First-principles data

Q: What does optPBE-vdW give for Hg₃BeSe₂Te₂ (R3m, No. 160)?
A: The volume is 30.7 Å³ per atom.

Q: What does r²SCAN+SOC give for calcium hafnium niobium boride (CaHfNb₂B₈) (Immm, No. 71)?
A: The density of states within about 0.4 eV of the Fermi level is 0.151 states/eV per atom.

Task: estimate the DFT-r2SCAN result for double perovskite MgLa₂GeO₆ (at 10 GPa) (remark: without LO-TO splitting).
Answer: highest zone-center phonon 786 cm⁻¹

Q: What does DFT (LDA) give for Sr2CaPbS4 (P2/m)?
A: The volume is 24.9 Å³ per atom.

Task: estimate the PET-MAD-S 1.6 (machine-learned potential) result for PNO (I212121) (-1% biaxial strain in the (010) plane).
Answer: lowest optical phonon at the zone centre (negative if imaginary) 227.0 cm⁻¹, mean lattice thermal conductivity at 300 K 54.52 W/(m K) and mean lattice thermal conductivity at 300 K with a single isotope of each element 54.59 W/(m K)

Task: estimate the DFT-PBEsol result for intermetallic LiLaAg₂ (R3̄m, No. 166).
Answer: bulk modulus 54 GPa

Experiment gives Mo3Si (Pm-3n) a volume of 14.61 Å³/atom (diffraction).
Task: estimate the DFT (LDA) result for A15 trimolybdenum silicide (Pm3̄n, No. 223).
Answer: volume 14.2 Å³ per atom

Task: estimate the DFT-HSE06 result for zirconium vanadium niobium nitride (ZrVNb₂N₄) (P3m1, No. 156) (on the lattice of ZrTaNb2N4).
Answer: density of states within about 0.2 eV of the Fermi level 0.190 states/eV per atom

Task: estimate the DFT-r2SCAN result for Zn₂GeSiSbP₃ (P1, No. 1).
Answer: formation energy -0.22 eV per atom

Q: What does DFT-PBEsol give for cesium aluminum hydride (Cs₂AlH₅) (P4/mmm, No. 123)?
A: The elastic constant C33 is 53.57 GPa, the elastic constant C44 is 21.01 GPa, the Poisson's ratio (Hill average) is 0.187, the longitudinal speed of sound in a polycrystal is 3.528 km/s, the transverse speed of sound in a polycrystal is 2.190 km/s and the elastic Debye temperature is 270.1 K.

Q: What does r²SCAN+rVV10 give for MgAg2Al2 (C2/m) (at 4.5 GPa)?
A: The volume is 16.4 Å³ per atom.

Task: estimate the DFT-r2SCAN result for intermetallic IrRu₇ (Fm3̄m, No. 225) (on the lattice of IrPt7).
Answer: mean distance to the nearest neighbour 2.778 Å and mean distance from the Ru site to its 12 nearest neighbours 2.778 Å

Task: estimate the r²SCAN+SOC result for intermetallic Zr₂AgAuZn₂ (Amm2, No. 38) (remark: doubtful: it includes the strain energy of another functional's geometry).
Answer: energy of mixing from ZrAgZn and ZrAuZn in the P-6m2 structure -2.592 meV/atom

Q: What does DFT-PBEsol give for intermetallic Au₂AgCu₂Sn (P4̄m2, No. 115)?
A: The formation energy is 0.16 eV per atom.

Q: What does HSEsol+SOC give for SnSi₅P₈ (Pm, No. 6) (remark: doubtful: the cells may differ in a second way, such as a distortion that only some of them made, so their differences needn't come from the stated change)?
A: The calculated band gap is 0.55 eV.

Q: What does WC give for intermetallic WMoRu₂ (Pmmm, No. 47) (on the lattice of WMoPt2)?
A: The density of states within about 0.2 eV of the Fermi level is 1.253 states/eV per atom and the mean Fermi velocity is 4.228 10⁵ m/s.

Q: What does DFT-r2SCAN give for gold chromium oxide (Au₂CrO₂) (P3̄m1, No. 164) (+1% biaxial strain in the (0001) plane)?
A: The calculated band gap is 0.00 eV.

Q: What does DFT-r2SCAN give for Rb2SF4Br2 (I4/mmm)?
A: The density is 3.258 g/cm³, the mean distance to the nearest neighbour is 2.212 Å, the lattice constant a is 7.102 Å, the lattice constant c is 8.869 Å and the mean distance from the S site to its 4 nearest neighbours is 1.824 Å.

Q: What does PET-MAD-S 1.6 (machine-learned potential) give for matlockite-type BaFCl (P4/nmm, No. 129) (+1.2% shear strain between [001] and [110])?
A: The energy relative to the unstrained cell is 0.231 meV/atom and the shear stress is 0.249 GPa.

Q: What does DFT-HSE06 give for Cu₂HgSiS₄ (Pc, No. 7)?
A: The calculated smallest direct gap is 1.962 eV.

Task: estimate the DFT-PBEsol result for cesium lanthanum sulfide (CsLaS₂) (P6₃/mmc, No. 194) (remark: without LO-TO splitting).
Answer: highest zone-center phonon 262 cm⁻¹

Task: estimate the DFT-r2SCAN result for PtSn (P213) (on the lattice of RhSn).
Answer: mean distance to the nearest neighbour 2.648 Å and mean distance from the Pt site to its 13 nearest neighbours 2.990 Å

Q: What does PET-MAD-S 1.6 (machine-learned potential) give for CsRb₂AuC₄N₄ (Cc, No. 9)?
A: The volume is 23.5 Å³ per atom.

Q: What does HISS give for CsK₄CuO₂Se (P4/mmm, No. 123)?
A: The calculated band gap is 3.10 eV.